First-principles data

formula  symmetry  observed  method  remark  volume per atom [Å^3/atom]
Co2Fe4GeSi  No. 115  -  MACE-MPA-0 (machine-learned potential)  -  11
AlN2RuTi4  No. 187  -  DFT-PBEsol  -  12
Ba2MgSr  No. 99  -  MACE-MPA-0 (machine-learned potential)  -  50
MnPt3Sb8  R-3  -  DFT-PBEsol  not the ground state  22
FeMo3S4  No. 2  volume = 16.79 Å³/atom (diffraction)  DFT-r2SCAN  -  17
Ca5SeSrTe5  No. 8  -  DFT-r2SCAN  -  32
AgAl3P2Te2  No. 115  -  DFT-r2SCAN  -  25
MoPd2  No. 166  -  rVV10  -  16
MoPtTa2  No. 123  -  EAM (force field)  -  17
Cu4Pt5W  No. 123  -  DFT-r2SCAN  -  14
Zr8Bi  I4/mmm  -  SevenNet-l3i5 (machine-learned potential)  -  24
Bi3Se2Te2  No. 12  -  DFT-r2SCAN  -  34